RbCN [Pmmn], keeping the KCN lattice
functional: DD-r2SCANH
calculated energy band gap: 9.29 eV

Cr2NiCu [P4/mmm], keeping the Cr2PtCu lattice
functional: GGA-PBEsol
near-Fermi-level density of states (DOS, window half-width ≈ 0.4 eV): 1.201 states/eV per atom
largest atomic spin magnetic moment: 2.148 μB

PdPt2PTe [P21/m]
functional: GGA-PBEsol
volume: 17.8 Å³ per atom

α-Ta, +1% isotropic strain within the (111) plane
functional: GAM
volume: 18.6 Å³ per atom
experiment: unstrained Ta (Im-3m): volume = 18.01 Å³/atom (diffraction)

Ca2CdSeO6 [Fm-3m]
functional: r²SCAN
calculated energy band gap: 1.34 eV

LaCu2AsP [Cmmm]
functional: PET-OMat-S (machine-learned potential)
bulk elastic modulus: 89 GPa

LaTlInYSe4 [P2/m]
functional: GGA-PBEsol
ΔH_f: -1.34 eV/atom

TiNbSi2As2 [P4mm]
functional: HSEsol
near-Fermi-level density of states (DOS, window half-width ≈ 0.2 eV): 0.242 states/eV per atom
G_H: 118.5 GPa
aggregate Young's modulus Y (VRH): 286.9 GPa
elastic stiffness constant C11: 312.9 GPa
elastic stiffness constant C12: 95.09 GPa
elastic stiffness constant C13: 79.50 GPa

ZnIn2GeN4 [I-42m]
functional: r²SCAN
calculated minimum direct energy gap: 0.777 eV

CaZrPb2O6 [F-43m]
functional: SevenNet-l3i5 (machine-learned potential)
remark: without LO-TO splitting
highest-frequency Γ mode without LO–TO splitting: 796 cm^-1

Rb4PtAs2 [R-3m], pressurized to 4.5 GPa
functional: r²SCAN
cell length a: 5.535 Å
lattice parameter c: 26.33 Å
ρ_calc: 4.899 g/cm³
average nearest-neighbour interatomic distance: 2.883 Å
minimum distance from Pt to its nearest neighbors: 2.320 Å
longest Pt bond length in the first coordination shell: 2.320 Å

CoIrHf3Si4 [Cm]
functional: r²SCAN
volume: 15.6 Å³ per atom

UFe4Si4 [I4/m], +2.4% isotropic strain within the (001) plane
functional: HISS
remark: not the ground state
net magnetic moment μ: 0.65 μB per atom

HfRh4In2Si [P4/mmm]
functional: HSEsol+SOC
calculated energy band gap: 0.00 eV

face-centered cubic Mo
functional: r²SCAN
volume: 15.9 Å³ per atom
experiment: Mo (Im-3m): volume = 15.58 Å³/atom (diffraction)

Mg2Al2O5 [P63/mmc]
functional: GGA-PBEsol
isotropic aggregate V_S: 4.085 km s⁻¹
Debye temperature from elastic constants: 630.3 K